Calculated properties

r²SCAN+D3(BJ) predicts that Lu_Zr in ZrS3 (P2_1/m) (sublattice concentration 1/8) has a theoretical maximum gap around the Fermi energy of 1.277 eV and a theoretical electronic gap between occupied and empty levels of 0.000 eV. As measured, undoped ZrS3 (P21/m) has a band gap of 2.0 eV (roughly, at an unstated temperature).
HLE17 gives a sheet of Al2Se3 (P3m1) (1 layer) (remark: doubtful) an ionization energy of 8.09 eV.
GGA-PBEsol predicts that the (100) surface of Cu2GaAsSe4 (I-42m) (14.2 Å film) has a theoretical band gap Eg of 0.00 eV.
HSEsol+SOC predicts that Ga2InTe3 (Cm) has a theoretical lowest direct bandgap of 1.304 eV and a reciprocal of the direction-averaged inverse hole effective mass of 0.301 m₀.
HSE06 predicts that the (100) surface of V2WCr3 (Cmmm) (6.2 Å film) has a work function Φ of 4.91 eV.
M06-HF predicts that AgCuNa10As4 (P2/m) has a theoretical band gap Eg of 4.72 eV.
r²SCAN gives V_Y⁰ (16-fold site) in NiCo6Fe2Y3 (C2/m) (calculated in a cell of 36 atoms) an average outward movement of the atoms coordinating the defect site of -0.046 Å and a max. displacement of host atoms of 0.559 Å.
r²SCAN gives Ni substituting for Cu in SrCu2O4 (I41/a) (1 in 8) a theoretical maximum gap around the Fermi energy of 0.856 eV and a theoretical electronic gap between occupied and empty levels of 0.856 eV.